Simulation summary

SnSiGe2 (P-4m2) by RPBE => elastic modulus C44 46.11 GPa, ν_H 0.209, Vickers hardness (empirical model) 5.620 GPa, longitudinal sound velocity v_l (polycrystalline) 4.747 km/s, aggregate shear-wave velocity V_S 2.878 km/s, θ_D^el 315.7 K
rock-salt niobium nitride, lattice fixed to that of ZrN by PBEsol => elastic modulus C44 68.40 GPa, ν_H 0.292, longitudinal sound velocity v_l (polycrystalline) 6.457 km/s, aggregate shear-wave velocity V_S 3.501 km/s, θ_D^el 510.7 K; vs lab value: unstrained NbN (Fm-3m): C44 117 GPa (295 K, neutron scattering), Poisson's ratio 0.26 (sound velocity), Debye temperature 363 K (calorimetric, heat capacity); unstrained NbN (hexagonal epsilon-NbN, P63/mmc): longitudinal speed of sound 8.77 km/s (ceramic, 300 K, ultrasonic interferometry), transverse speed of sound 4.91 km/s (ceramic, 300 K, ultrasonic interferometry)
Li2TaPO6 (P4/m) by PET-OMAD-S (machine-learned potential) => elastic modulus C44 102.5 GPa
Fe2ScNaO4 (P4/mmm) by PET-OMat-S (machine-learned potential) => elastic modulus C44 0.95 GPa
Al7Cu3Ni4 (P3m1) by MACE-MPA-0 (machine-learned potential) => elastic modulus C44 13.18 GPa, ν_H 0.388, longitudinal sound velocity v_l (polycrystalline) 5.260 km/s, aggregate shear-wave velocity V_S 2.247 km/s, θ_D^el 316.1 K
In2Cu9Au (P3m1) by SevenNet-l3i5 (machine-learned potential) => elastic modulus C44 32.18 GPa
B2 HfRu (Pm-3m) by PBE => elastic modulus C44 78.18 GPa, ν_H 0.294, longitudinal sound velocity v_l (polycrystalline) 4.941 km/s, aggregate shear-wave velocity V_S 2.668 km/s, θ_D^el 343.6 K
ZnCdMgS3 (P3m1) by SevenNet-l3i5 (machine-learned potential) => elastic modulus C44 16.00 GPa, ν_H 0.352, longitudinal sound velocity v_l (polycrystalline) 4.817 km/s, aggregate shear-wave velocity V_S 2.302 km/s, θ_D^el 270.7 K
Al2Sc2YN5 (R3m) by PET-OMat-S (machine-learned potential) => elastic modulus C44 115.8 GPa, ν_H 0.251, longitudinal sound velocity v_l (polycrystalline) 8.788 km/s, aggregate shear-wave velocity V_S 5.068 km/s, θ_D^el 755.4 K
VNb4N5 (R-3m) by PET-OMat-S (machine-learned potential) => elastic modulus C44 156.1 GPa
Al2Ru (I4/mmm) by PBE => elastic modulus C44 165.8 GPa, ν_H 0.205, longitudinal sound velocity v_l (polycrystalline) 7.323 km/s, aggregate shear-wave velocity V_S 4.460 km/s, θ_D^el 608.9 K; vs lab value: Al2Ru (orthorhombic TiSi2 type, Fddd): Debye temperature 520 K (ceramic, from elastic constants, ultrasonic pulse echo)
CuH2 (P42/mnm) by PET-MAD-S 1.6 (machine-learned potential) => elastic modulus C44 16.82 GPa, ν_H 0.354, longitudinal sound velocity v_l (polycrystalline) 5.183 km/s, aggregate shear-wave velocity V_S 2.465 km/s, θ_D^el 430.5 K